Computed values

At the PBE level, SrRuO$_3$ (space group Imma, No. 74) (+0.75% (001) biaxial strain) shows a net magnetization of 0.39 μB/atom. When unstrained SrRuO3 (orthorhombic distorted perovskite (GdFeO3 type), Pnma) is measured, the saturation moment per atom is 0.28 μB (high-field magnetization).
According to PBEsol, LiHTa$_2$O$_6$ (space group R3, No. 146) (P = 1.5 GPa) has a lattice parameter a of 4.839 angstrom, a lattice constant c of 14.05 angstrom, a ρ of 8.142 g cm⁻³, an average nearest-neighbor distance ⟨d$_{NN}$⟩ of 1.749 angstrom and an average distance from the Ta site to its first coordination shell of 1.958 angstrom.